First-principles data

## NiCuKF<sub>6</sub> (P4/nmm)
DFT-r2SCAN results
D<sub>calc</sub>: 3.97 g cm⁻³
cohesive energy: 3.84 eV atom⁻¹
D(E<sub>F</sub>): 0.148 per eV per atom

## NiAs-type PtSn (P63/mmc)
DFT-r2SCAN results
formation energy per atom: -0.61 eV atom⁻¹
experimental value: formation enthalpy -117 kJ/mol (NiAs type, 298 K)

## Hf<sub>5</sub>Lu<sub>2</sub>Ba<sub>5</sub>O<sub>18</sub> (P3)
DFT-HSE06 results
atomic volume: 14.4 Å³/atom

## FePa2O6 (Immm)
r2SCAN+U results
computed minimum direct energy gap: 1.99 eV

## HfOS (P6<sub>3</sub>mc)
r2SCAN+rVV10 results
formation energy per atom: -2.63 eV atom⁻¹

## Ni<sub>4</sub>Ti<sub>3</sub> (P-6m2)
DFT-r2SCAN results
D<sub>calc</sub>: 7.04 g cm⁻³
decomposition energy (negative if stable): 162 meV atom⁻¹
cohesive energy: 4.92 eV atom⁻¹
D(E<sub>F</sub>): 0.86 per eV per atom

## Sr<sub>2</sub>SiO<sub>4</sub> (I4/mmm)
DFT-r2SCAN results
atomic volume: 12.0 Å³/atom

## CsClO<sub>3</sub> (R3m)
r2SCAN0 results
formation energy per atom: -0.77 eV atom⁻¹
experimental value: formation enthalpy -395.8 kJ/mol (single crystal, 298 K)

## FeMnO<sub>3</sub> (C2)
r2SCAN+U results
largest local moment: 3.89 Bohr magnetons
spontaneous magnetization: 0.00 T
lowest energy among non-FM spin configurations, referenced to FM: -135 meV per magnetic atom

## AcCs<sub>2</sub>Te<sub>2</sub> (R-3m)
r2SCAN+rVV10 results
net spin moment: 0.00 Bohr magnetons per atom

## GaNi<sub>2</sub>Mn<sub>3</sub> (Pmmm)
DFT-r2SCAN results
largest local moment: 3.92 Bohr magnetons
spontaneous magnetization: 1.29 T
abs(P(E<sub>F</sub>)): 9 %
lowest energy among non-FM spin configurations, referenced to FM: -43 meV per magnetic atom

## Ruddlesden-Popper Ba2ZrO4 (I4/mmm)
DFT-PBE results
net spin moment: 0.00 Bohr magnetons per atom

## anti-CdCl2-type Cs<sub>2</sub>O
DFT-PBEsol results
atomic volume: 33.8 Å³/atom
experimental value: volume 33.10 Å³/atom (diffraction)

## NaNi2GeO6 (C2/m), compare: mixture
RPBE against the same mixture results
RPBE reaction energy for formation from the competing phases: -34 meV atom⁻¹

## RhPdLiF<sub>6</sub> (P-31c)
DFT-PBE results
atomic volume: 12.4 Å³/atom

## LuLiTe<sub>2</sub> (P-42<sub>1</sub>m)
r2SCAN+rVV10 results
D<sub>calc</sub>: 6.40 g cm⁻³
decomposition energy (negative if stable): 52 meV atom⁻¹
cohesive energy: 4.21 eV atom⁻¹